DFT results

| crystal | space group | system | method | remark | result | expt. |
|---|---|---|---|---|---|---|
| Pt4GeSi3 | Pm | - | DFT (PBEsol) | - | density of states N(E) averaged over approximately EF ± 0.4 eV 0.257 states/eV per atom | - |
| silver aluminum disulfide (AgAlS2) | P3m1 | (11-20) face, 15.7 Å film | DFT (r2SCAN) | - | CBM depth below vacuum 4.0 eV | - |
| SnSi4C3Ge2 | Cm | neutral Si monovacancy (VSi) (site 3 of 4), 30-atom cell, from the pure elements | PET-OMAD-S (machine-learned potential) | - | formation energy 5.3 eV | - |
| CrMnSe2 | P-3m1 | (10-10) surface, 9.9 Å film | DFT (PBE) | not the ground state | average nearest-neighbor distance 2.609 Å; slab thickness between the outermost nuclei 8.806 Å; minimum interatomic distance 2.592 Å | - |
| NiCo2Si6(100) | Immm | 3.8 Å film | DFT (PBE) | - | workfunction 4.7 eV | - |
| aluminum nitride (AlN) | - | (11-20) face, 9.3 Å film | hybrid DFT (HSE06) | - | calculated electronic band gap 4.2 eV | bulk AlN (P63mc): band gap = 6.0 eV (direct) |
| SnMgSSe(11-20) | R3m | 7.8 Å film | DFT-LDA | - | average nearest-neighbor distance 2.513 Å; slab thickness between the outermost nuclei 6.475 Å; minimum interatomic distance 2.438 Å | - |
| potassium aluminum molybdate (KAlMo2O8) | P-3m1 | (10-10) face, 9.7 Å film | HSE06@PBE | - | calculated minimum direct band gap 2.207 eV | - |
| B1 indium(III) nitride(001) | - | 11.6 Å film | DFT-LDA | doubtful | workfunction 4.6 eV | - |
| tetragonal strontium titanium oxide | I4/mcm | - | DFT (PBEsol) | - | effective mass of electrons 0.58 m_0 | electron mass = 1.5 m_e (single crystal, quantum oscillations) |
| In4Al2As5P | P1 | - | PET-OMat-S (machine-learned potential) | - | formation enthalpy -0.3 eV atom⁻¹ | - |
| SrB6 | Pm-3m | (110) surface, 11.8 Å film | DFT (r2SCAN) | - | calculated electronic band gap 0.0 eV | bulk SrB6 (cubic hexaboride (CaB6 type), Pm-3m): band gap = 1.0 eV (20 K, ARPES) |
| tetragonal hafnium dihydride | - | neutral H monovacancy (VH), 24-atom cell, H-rich | PET-OMat-S (machine-learned potential) | - | formation energy 0.7 eV | - |
| ZrTiSi2 | Pmc21 | neutral Ti vacancy, 32-atom cell, from the pure elements | DFT (PBE) | doubtful: it includes the strain energy of another functional's geometry | formation energy 3.4 eV | - |
| Mg2PBr | R3m | Se atom occupying a P lattice site (SeP), 1 in 7 | DFT (PBE) | - | cell parameter a 4.305 Å; c 21.43 Å; average distance from the impurity site to the 4 nearest atoms 2.615 Å; atomic volume change ΔΩ/Ω0 1.046 % | - |
| Sn2PbSSe2 | P3m1 | Sb atom occupying a Pb lattice site (SbPb), 1 in 4 | PET-OMat-S (machine-learned potential) | - | substitutional energy 1.0 eV | - |
| Ge2SSe | P21/m | 2D slab, 2 layers | HSE06@PBE | - | CBM depth below vacuum 3.2 eV | - |
| cobalt (Co) | Fd-3m | - | revPBE | - | density of states N(E) averaged over approximately EF ± 0.4 eV 1.152 states/eV per atom; spin polarisation near the Fermi level -67.99 %; maximum local spin moment 1.768 μB | Co (P63/mmc): ordered moment = 1.72 μB (for Co, 0 K, neutron diffraction) |
| YInScN3 | P-3m1 | - | DFT (PBE) | - | calculated maximum gap around the Fermi energy 0.618 eV; calculated highest occupied to lowest unoccupied eigenvalue gap 0.618 eV | - |
| matlockite-type BaFCl(100) | - | 10.9 Å film | DFT (PBE) | - | CBM depth below vacuum 1.1 eV | - |
| FeCo | - | (001)-oriented film, about 8 Å thick ({110} on the underlying cubic axes) | DFT (r2SCAN) | - | workfunction 4.9 eV | - |
| Cd2SSe | R3m | (11-20) surface, 8.4 Å film | PET-OMAD-S+D3(BJ) (machine-learned potential) | - | surface energy σ 0.6 J m-2 | - |
| Al2CuCo(110) | P4/mmm | 4.0 Å film | DFT (PBEsol) | - | magnetization M 0.1 μB/atom | - |
| Zr2CN | P4/mmm | neutral C self-interstitial (C(i)), 32-atom cell, from the pure elements | DFT (PBEsol) | - | formation energy 4.3 eV | - |
| In2Ga2Se3Te | P3m1 | Mn substituting for In (site 1 of 2), 1 in 8 | PBE+D3(BJ) | - | substitutional energy 0.9 eV | - |
| CrF3 | R-3c | - | DFT (PBEsol) | - | cell parameter a 4.908 Å; c 13.22 Å | a = 4.98, c = 13.22 Å (trigonal) |
| indium(III) phosphide (InP) | - | (110) face, 12.5 Å film | HSE06@PBE | - | CBM depth below vacuum 3.8 eV | electron affinity = 4.38 eV (single crystal, (110) face, photoelectric threshold minus gap) |
| TiWS4 | Imma | - | DFT-LDA | - | density of states N(E) averaged over approximately EF ± 0.4 eV 0.513 states/eV per atom | - |
| tetragonal hafnium dioxide(100) | - | 8.9 Å film | DFT (PBE) | - | CBM depth below vacuum 1.7 eV | HfO2 (phase not stated): electron affinity = 2.5 eV |
| Pb2SSe | P4/nmm | - | PET-OMat-S (machine-learned potential) | - | volume per atom 29 Å³ per atom | - |
| Ga5InP3SbAs2 | Pm | - | DFT (PBEsol) | - | enthalpy of mixing ΔH_mix from the Pm end members InGa5P3As3 and InGa5P3Sb3 7.813 meV atom⁻¹ | - |
| hexagonal lanthanum(III) oxide | P-3m1 | Zr atom occupying a La lattice site (ZrLa), 1 in 12 | DFT (PBEsol) | - | calculated maximum gap around the Fermi energy 3.586 eV; calculated highest occupied to lowest unoccupied eigenvalue gap 0.000 eV | undoped La2O3 (P-3m1): band gap = 5.5 eV |